Simulation summary

Crystal; Space group; Method; Volume [Å³/atom]; experiment
rhombohedral ScCl3; R-3, rhombohedral; r²SCAN+rVV10; 26; volume 26.11 Å³/atom (293 K, diffraction)